{"formula": "orthorhombic GeS", "sg": "Pnma", "case": "two-dimensional crystal, 2 layers", "xc": "DFT (LDA)", "calculated bandgap energy [eV]": 1.4, "experiment": "GeS (Pnma): band gap = 1.6 eV (nanostructure, 60 layers, absorption edge)"}
{"formula": "Ga4Al4As3Sb5", "sg": "P1", "case": "Te substituting for Sb (site 5 of 5), 1 in 10", "xc": "DFT-PBEsol", "calculated E_gap (HOMO-LUMO) [eV]": 0.000}
{"formula": "1T-CrTe2", "sg": "P-3m1", "case": "sheet, 2 layers", "xc": "r2SCAN+rVV10", "workfunction [eV]": 5.5}
{"formula": "InSe", "case": "two-dimensional crystal", "xc": "DFT-r2SCAN", "conduction band minimum below the vacuum level [eV]": 4.3}